First-principles data

r²SCAN+U gives SmVO4 (P21/c) (temperature: 300) a lattice thermal conductivity along c at 300 K by the Boltzmann equation in r2SCAN+U of 2.57 W/(m K).

When GeO2 (P42/mnm) is measured, the volume is 9.21 Å³/atom (diffraction). DFT (r2SCAN) predicts that GeO$_2$ (germanium oxide) (I4$_1$/amd, no. 141) has a volume of 10.3 Å³/atom.

DFT (r2SCAN) predicts that TiTaRe2 (R-3m) has a magnetic moment of 0.00 μB/atom.

DFT (r2SCAN) gives NiPdSi (P-62m) a shear modulus of 71 GPa and a Young's modulus of 191 GPa.

DFT-PBEsol predicts that BiAuTe$_2$ (R3m, no. 160) has a magnetic moment of 0.00 μB/atom.

GW (G0W0@r²SCAN) gives SiBO$_3$ (R3, no. 146) a calculated band gap of 8.45 eV.

r²SCAN+U gives MgFe$_2$PdO$_6$ (Pna2$_1$, no. 33) a volume of 11.0 Å³/atom.

hybrid DFT (HSE06) gives ordered CuBSe$_{1.5}$S$_{0.5}$ (C2, no. 5) a calculated least direct gap of 2.36 eV.

DFT (r2SCAN) predicts that RuSi$_2$ (P4/mmm, no. 123) has a bulk modulus of 192 GPa.

r²SCANh predicts that BiCdO$_3$ (R3, no. 146) has a calculated band gap of 1.83 eV.

r²SCAN, with independent particles predicts that Ba4Pb3Ti4Nb4O24 (R-3m) has a film's extinction coefficient k at 248 nm of 1.53 and a film's refractive index n at 248 nm of 2.80.

perturbation theory (r²SCAN) gives ZnAs2 (P21/c) an electronic permittivity, as AMSET was given it of 11.5.